Simulation summary

ordered Si0.5Ge0.5S2 [I4_1/a] by HSE06+D3(BJ) -> calculated band gap 2.26 eV
LiC2HO2 (110) [P-1], 8.9 Å film by HISS -> calculated band gap 5.41 eV
Cd2P3I (010) [C2/c], 13.9 Å film by r2SCAN meta-GGA -> calculated band gap 0.45 eV [lab value: bulk Cd2P3I (C2/c): band gap 1.74 eV (powder)]
niobium copper gallium carbide (Nb4CuGaC2) [P-6m2], (11-20)-oriented surface, 4.7 Å film by r2SCAN meta-GGA -> calculated band gap 0.00 eV
calcium gold silver nitride (Ca4AuAgN2) [Amm2], (010)-oriented surface, 7.0 Å film by HSE06 hybrid DFT -> calculated band gap 0.22 eV
PtIn2, (101) film, about 11 Å thick, with Al for the outermost In by HSE06 hybrid DFT -> calculated band gap 0.00 eV
MgZrSb [P4/nmm], (100) surface, 10.8 Å film by HSE12+SOC -> calculated band gap 0.00 eV
MgSc4Al5 intermetallic [P4/mmm] by HSEsol -> calculated band gap 0.00 eV
Zr2Ga intermetallic [P6_3/mmc], (10-10)-oriented surface, 8.3 Å film by HSE06 hybrid DFT -> calculated band gap 0.00 eV [lab value: bulk Zr2Ga (C16, I4/mcm): band gap 0 eV (a metal, no gap)]
Sc4Ir2Zn intermetallic [C2/m] by r2SCAN meta-GGA -> calculated band gap 0.00 eV
GeSi2 (110) [I4_1/amd], 5.5 Å film, hydrogen-capped by HSE06 hybrid DFT (remark: doubtful: the cells may differ in a second way, such as a distortion that only some of them made, so their differences needn't come from the stated change) -> calculated band gap 2.60 eV
Ga2PAs, (010) film, about 14 Å thick ({11-20} on the underlying hexagonal axes) by HSE06 hybrid DFT -> calculated band gap 1.13 eV